Calculated properties

- B1 MnO: revPBE (remark: without LO-TO splitting) top optical phonon 161 cm⁻¹ [measured: highest zone-centre phonon 293.6 cm⁻¹ (rhombohedrally distorted rock salt, type-II antiferromagnetic, single crystal, 4.3 K, inelastic neutron scattering)]
- CsCl-type TlBr (Pm3̄m): BEEF-vdW (remark: without LO-TO splitting) top optical phonon 24 cm⁻¹ [measured: zone-centre TO phonon 43 cm⁻¹ (infrared reflectivity oscillator fit)]
- tetragonal BiOCl (P4/nmm): PET-MAD, harmonic, on a structure that the potential relaxed and DFT didn't (remark: without LO-TO splitting) top optical phonon 469 cm⁻¹
- zinc-blende ZnS (F4̄3m): B3LYP (remark: without LO-TO splitting) top optical phonon 255 cm⁻¹ [measured: highest zone-centre phonon 277 cm⁻¹ (Raman scattering at room temperature)]
- bromargyrite (AgBr): r2SCAN+D4 (remark: without LO-TO splitting) top optical phonon 88 cm⁻¹ [measured: highest zone-centre phonon 79 cm⁻¹ (290 K, far-infrared reflection)]
- CsCl-type CsBr (Pm-3m): hybrid DFT (HSE06) (remark: without LO-TO splitting) top optical phonon 59 cm⁻¹ [measured: highest zone-centre phonon 76.39 cm⁻¹ (measured phonon dispersion)]
- InTe-II: PBEsol, harmonic, on the crystal relaxed again in that (remark: without LO-TO splitting) top optical phonon 89 cm⁻¹
- CrK₂O₄ (Pnma): PBE+D3 (remark: without LO-TO splitting) top optical phonon 945 cm⁻¹